Calculated properties

Calculations on SmMnCoSiC in Amm2 with PBEsol+DMFT at 600 K with a fixed double counting, paramagnetic (remark: 4f levels left out; 4f moments left out) yield a paramagnet's gap by DMFT of 0.0 eV, a mass enhancement by DMFT of 2.2, an electronic heat capacity coefficient γ by DMFT, per formula unit of 38.6 mJ/(mol K²), an instantaneous local moment by DMFT of 2.28 μB and a lasting local moment by DMFT of 1.3 μB.
Calculations on AlHfO₂N in C2/m with r2SCAN yield a volume of 11.7 Å³/atom.
With r2SCAN+rVV10, we obtain for KLi₂PS₄ in I4̄2m a formation energy of -1.14 eV/atom.
With r2SCAN, we obtain for LaZn₂ in Imma a formation energy of -0.40 eV/atom. When it is measured, the formation enthalpy is -101.1 kJ/mol (powder, 298 K, solution calorimetry in liquid tin).